Cu2MoTe5 in P2; r2SCAN+rVV10; atomic volume: 27 Å³ per atom
Si3As2Se3 in P2/c; r2SCAN+rVV10; atomic volume: 25 Å³ per atom
hexagonal Co₃Hf₂Si in No. 194; r2SCAN; atomic volume: 13 Å³ per atom
cubic ZnCr₃ in No. 223; r2SCAN; atomic volume: 14 Å³ per atom
cubic BiNi₃N in No. 221; r2SCAN+rVV10; atomic volume: 12 Å³ per atom
VO2(M1) in P21/c, no spin; r2SCAN+U+rVV10; atomic volume: 10 Å³ per atom [lab value: VO2 (P21/c): volume = 9.84 Å³/atom (diffraction)]
SnIrO4 in Pmma; r2SCAN+rVV10; atomic volume: 11 Å³ per atom
orthorhombic Si₂CO₆ in No. 74; r2SCAN; atomic volume: 12 Å³ per atom
orthorhombic MnCrAsF in No. 59; r2SCAN+rVV10; atomic volume: 15 Å³ per atom
monoclinic BiCu in No. 14; optB86b-vdW; atomic volume: 23 Å³ per atom
CoAl2Si in Cmc21; r2SCAN; atomic volume: 13 Å³ per atom
tetragonal Fe₄LaLi₂As₄ in No. 139; r2SCAN; atomic volume: 17 Å³ per atom